Simulation summary

Calculations on tetragonal VNiPd₁₄ (P4/mmm) with r²SCAN yield a net spin moment of 0.12 Bohr magnetons per atom.
Calculations on monoclinic K₃Cu₂InF₉ (C2/m) with r2SCAN+U yield a volume of 14.5 A^3/atom.
Calculations on tetragonal Hf₂PtAl₂ (P4/mbm) with r²SCAN yield an interband ε_2 at 3 eV of 14 and an interband ε_2 at 5 eV of 9.4.
With r2SCAN+rVV10, we obtain for Sr3AlSb3 (Pnma) a principal component of the electric field gradient at the aluminum site of -0.55 ×10²¹ V/m², an Al-site field-gradient asymmetry parameter of 0.69, an unsigned quadrupole coupling constant (QCC) of Al of 1.96 MHz and a frequency of the uppermost Al NQR line of 0.546 MHz.
With r2SCAN+rVV10, we obtain for PdVSe4 (Cm) an elastic stiffness C11 of 37.2 GPa, an elastic stiffness C12 of 15.8 GPa, an elastic stiffness C13 of 18.1 GPa, an elastic stiffness C22 of 111 GPa, an elastic stiffness C23 of 38.6 GPa and an elastic stiffness C33 of 101 GPa.
Calculations on trigonal CsAgPdF₆ (P312) with HSE yield a theoretical band gap of 2.98 eV.
With r²SCAN, we obtain for tetragonal Sr₂CuGa₇ (P4̄m2) a principal component of the electric field gradient at the strontium site of -2.11 ×10²¹ V/m², a Sr-site field-gradient asymmetry parameter of 0.82, an unsigned quadrupole coupling constant (QCC) of Sr of 15.6 MHz, a frequency of the uppermost Sr NQR line of 2.45 MHz, a principal component of the electric field gradient at the copper site of -2.14 ×10²¹ V/m² and a Cu-site field-gradient asymmetry parameter of 0.00.
Calculations on cubic Fe₃Pt (Fm3̄m) with r²SCAN yield a reflectance at 450 nm of 58 %, a reflectance at 550 nm of 57 %, a reflectance at 633 nm of 66 % and a reflectance at 650 nm of 68 %.
Calculations on Ag15InAl4 (P4/mmm) with r²SCAN yield a CIE L* of 91, an a* coordinate in CIELAB color space of -2, a CIELAB b* of 11 and a chroma C* of 11.
With r2SCAN shifted to the HSE06 gap, we obtain for cubic Ba₂Ge (Fm3̄m) a direct absorption coefficient at 589 nm of 42 per μm and an ideal solar cell efficiency for a 0.5 μm thick absorber with direct absorption only of 7.3 %.
With r²SCAN, we obtain for SrPt5Sb2 (Immm) a resistivity × MFP, worst axis of 18.2 ×10⁻¹⁶ Ω m².
Calculations on tetragonal SmBi₂O₄Br (P4/mmm) with r²SCAN yield an effective mass of holes in the a–b plane of 1.1 m_e and an effective mass of holes in the c direction of 1.0 m_e.
With r²SCAN, we obtain for Ba3LaNb3O12 (R3m) a mean Bader atomic volume of barium of 20.8 Å^3, a mean Bader atomic volume of lanthanum of 19.6 Å^3, a mean Bader atomic volume of niobium of 9.0 Å^3 and a mean Bader atomic volume of oxygen of 12.9 Å^3.
With r²SCAN, we obtain for tetragonal BaRu₂P₂ (I4/mmm) a wavelength at the reflectance minimum of 440 nm and a dip reflectance of 38 %.
Calculations on 4H-SrMnO3 (P63/mmc) with GW (G0W0@r2SCAN) yield a theoretical band gap of 3.57 eV. Experiment gives SrMnO3 (4H hexagonal perovskite, P63/mmc) a band gap of 2.5 eV (film, UV-Vis transmission).
Calculations on cubic Co₂HfIn (Fm3̄m) with r²SCAN yield a Co 3d projected DOS at the Fermi level (states/eV per Co atom) of 0.27, a Hf 5d projected DOS at the Fermi level (states/eV per Hf atom) of 0.25, an In 5s projected DOS at the Fermi level (states/eV per In atom) of 0.008 and an In 5p projected DOS at the Fermi level (states/eV per In atom) of 0.15.